| crystal | space group | theory | volume [Å³ per atom] | lab value |
|---|---|---|---|---|
| tetragonal SiTe₂ (silicon ditelluride) | I4̄2d | GGA-PBE | 35.2 | - |
| GeP | C2/m | PBE+D3(BJ) | 19.8 | volume 20.75 Å³/atom (90 K, diffraction) |